Simulation summary

We ran r2SCAN+rVV10 on CsGdSe4 (P4/nbm) and found that its magnitude of C_Q(Gd) is 100 MHz, its Gd NQR frequency ν_NQR (highest line) is 50.1 MHz, its zz component of the Se electric-field-gradient tensor in its principal axis system is 54.7 ×10²¹ V/m² and its asymmetry parameter η of the Se EFG tensor is 0.09.
We ran DFT-r2SCAN on Pt2ZnIn2 (Immm) and found that its perceptual lightness L* is 79, its CIELAB a* (+ red, − green) is 2, its CIELAB b* (+ yellow, − blue) is 9 and its chroma (C*_ab) is 9.
We ran DFT-r2SCAN on Zr6Au5In (Immm) and found that its magnitude of the Zr spin magnetic moment with spin-orbit coupling is 0.35 μB.
We ran DFT-r2SCAN on MgPt3Ga3 (R-3) and found that its product of resistivity and electron mean free path along the least favourable axis is 28.2 ×10⁻¹⁶ Ω m².
We ran r2SCAN+rVV10 on La2YSb3 (Immm) and found that its product of resistivity and electron mean free path along the least favourable axis is 139 ×10⁻¹⁶ Ω m².
When Ti4NiIr3 (I4/mmm) is calculated with DFT-r2SCAN, the product of resistivity and electron mean free path along the least favourable axis is 10.9 ×10⁻¹⁶ Ω m².
When KPuSn2Cl8 (P-1) is calculated with r2SCAN+rVV10 shifted to the HSE06 gap, the long-wavelength limit of the optical refractive index n_∞ is 1.80, the high-frequency dielectric constant is 3.23, the 589 nm refractive index is 1.83, the double refraction at long wavelengths is 0.048, the refractive-index anisotropy at 589 nm is 0.054 and the reciprocal dispersive power is 33.
We ran DFT-r2SCAN on Sr2Pt3Ge (R-3m) and found that its absorption cross section per particle volume (C_abs/V) for a small sphere immersed in water, 400 to 700 nm is 25 μm²/μm³ and its absorption cross section per particle volume (C_abs/V) for a small sphere immersed in water, 700 to 1350 nm is 4.7 μm²/μm³.
We ran DFT-r2SCAN on Cr5Rh6Sn (Immm) and found that its avg. Bader charge (Cr) is 0.84 e, its avg. Bader charge (Rh) is -0.78 e and its avg. Bader charge (Sn) is 0.51 e.
We ran DFT-r2SCAN on PdPtGe2 (P2_1/m) and found that its C46 is -2.0 GPa.
When Li6CuB4O10 (P1) is calculated with r2SCAN+U, the total magnetic moment per atom is 0.05 μB/atom.
We ran DFT-r2SCAN on MgNb5O8 (P4/m) and found that its n(Nb 4d) per atom summed over filled states is 3.3, its barycentre of the filled part of the Nb 4d band referenced to the Fermi energy is -4.05 eV, its n(O 2p) per atom summed over filled states is 4.9 and its barycentre of the filled part of the O 2p band referenced to the Fermi energy is -5.77 eV.
We ran r2SCAN+rVV10 on Cs5GeP3 (Pnma) and found that its G-modulus is 8.3 GPa, its tensile modulus is 21.8 GPa, its transverse contraction ratio is 0.31, its mass per unit volume is 4.22 g/cm3, its bulk modulus B is 18.4 GPa and its universal anisotropic index is 0.26.
Measurements on Cu3(AsO4)2 (P21/c) find a volume of 11.37 Å³/atom (diffraction). When lammerite (copper(II) arsenate) is calculated with r2SCAN+U, the cell volume per atom is 11.2 Å^3/atom.
We ran DFT-r2SCAN on ScZnSn (P6_3/mmc) and found that its cell volume per atom is 20.6 Å^3/atom.
When K2PtNpO6 (I4/mmm) is calculated with DFT-HSE06, the largest magnitude of the magnetisation integrated over one Np-centred atomic sphere is 0.88 μB, the largest magnitude of the magnetisation integrated over one Pt-centred atomic sphere is 0.67 μB and the largest magnitude of the magnetisation integrated over one O-centred atomic sphere is 0.26 μB.
When W2NiB2 (P4/mbm) is calculated with DFT-r2SCAN, the cell volume per atom is 10.3 Å^3/atom.
When RbClF6 (R-3) is calculated with r2SCAN + spin-orbit coupling, the spin-orbit-induced spin splitting in the valence band is 0.00 meV, the linear-in-k valence-band spin-splitting parameter is 0.00 eV Å, the conduction band spin-splitting energy is 0.00 meV and the CB spin-splitting coefficient α is 0.00 eV Å.
We ran DFT-r2SCAN on Ni3Au2Ga8 (Cmmm) and found that its Im ε_inter at ħω = 3 eV is 14 and its Im ε_inter at ħω = 5 eV is 7.0.
We ran DFT-r2SCAN on osmium disilicide (C2/m) and found that its density of states at the Fermi energy is 0.091 per eV per atom.
We ran DFT-HSE06 on La2ScRhPd2Sn3 (Amm2) and found that its computed energy gap is 0.00 eV.
When AcMg2Pt (Cmcm) is calculated with DFT-r2SCAN, the plasma energy is 3.30 eV, the root-mean-square Fermi velocity is 4.72 ×10⁵ m/s, the product of resistivity and mean free path is 23.0 ×10⁻¹⁶ Ω m², the minimum plasma frequency is 2.21 eV, the ω_p,max is 4.26 eV and the ρ × λ (best axis) is 14.9 ×10⁻¹⁶ Ω m².
When W5Mn (Cmmm) is calculated with DFT-r2SCAN, the reflectivity at 450 nm is 53 %, the reflectivity at 550 nm is 57 %, the reflectivity at 633 nm is 61 % and the reflectivity at 650 nm is 62 %.
We ran DFT-r2SCAN on YPt2ZnGa2 (P-3m1) and found that its energy width ΔE of the hyperbolic window is 0.00 eV and its mean imaginary part of the interband dielectric function from 800 to 2500 nm is 31.